Computed values

Task: estimate the HSE result for β-cristobalite SiO2 (No. 122).
Answer: V/N 15.5 Å³/atom
Measurements on SiO2 (P3121) find a volume of 12.56 Å³/atom (diffraction).

Task: estimate the GGA-PBEsol result for tetragonal K2Ba2BiSb (No. 115) (-2.25% equibiaxial strain in (100)).
Answer: V/N 44.8 Å³/atom